Calculated properties

cubic strontium titanate (Pm-3m), -1.5% uniaxial strain parallel to [111] | LDA (remark: without LO-TO splitting) | highest optical phonon frequency at Γ 573 cm^-1; vs measured: unstrained SrTiO3 (cubic perovskite, Pm-3m): highest zone-centre phonon = 546.1 cm⁻¹ (single crystal, 300 K, FTIR reflectivity)
wurtzite SiGe (P63mc), -4.5% uniaxial strain along [11-20], other dimensions held | Tersoff (force field) (remark: without LO-TO splitting) | highest optical phonon frequency at Γ 483 cm^-1; vs measured: Si0.5Ge0.5 (diamond-type random alloy, Fd-3m): highest zone-centre phonon = 490 cm⁻¹ (film, 300 K, Raman scattering)
GaYN<sub>2</sub> (R3m) | PBE (remark: without LO-TO splitting) | highest optical phonon frequency at Γ 621 cm^-1
bismuth sulfobromide, 2D form, biaxial in-plane strain ε = -1.5% | PBE (remark: without LO-TO splitting) | highest optical phonon frequency at Γ 244 cm^-1
Na2NiAlF7 (Imma) | SevenNet-0 (machine-learned potential) (remark: without LO-TO splitting) | highest optical phonon frequency at Γ 566 cm^-1
WMo (Cmmm), -3% biaxial strain in the (001) plane | PBEsol (remark: without LO-TO splitting) | highest optical phonon frequency at Γ 251 cm^-1
cadmium thiogallate (Fd-3m) | PBEsol (remark: without LO-TO splitting) | highest optical phonon frequency at Γ 391 cm^-1; vs measured: CdGa2S4 (I-4): highest zone-centre phonon = 367 cm⁻¹ (infrared reflectivity)
tungsten trioxide (Pm-3m), +0.5% (001) biaxial strain | PET-OMat-S (machine-learned potential) (remark: without LO-TO splitting) | highest optical phonon frequency at Γ 618 cm^-1
indium phosphide | LDA (remark: without LO-TO splitting) | highest optical phonon frequency at Γ 307 cm^-1; vs measured: highest zone-centre phonon = 302 cm⁻¹ (zinc blende, confocal micro-Raman)
Ta<sub>2</sub>NbN<sub>3</sub> (R32) | r2SCAN (remark: doubtful: differences from other cells or methods may come from unequal k-meshes, smearings or other settings; without LO-TO splitting) | highest optical phonon frequency at Γ 589 cm^-1
KAgSnF<sub>6</sub> (F-43m) | PET-MAD-S 1.6 (machine-learned potential) (remark: without LO-TO splitting) | highest optical phonon frequency at Γ 564 cm^-1
MgCdHg3Se5 (Imm2) | PET-OMat-S (machine-learned potential) (remark: without LO-TO splitting) | highest optical phonon frequency at Γ 273 cm^-1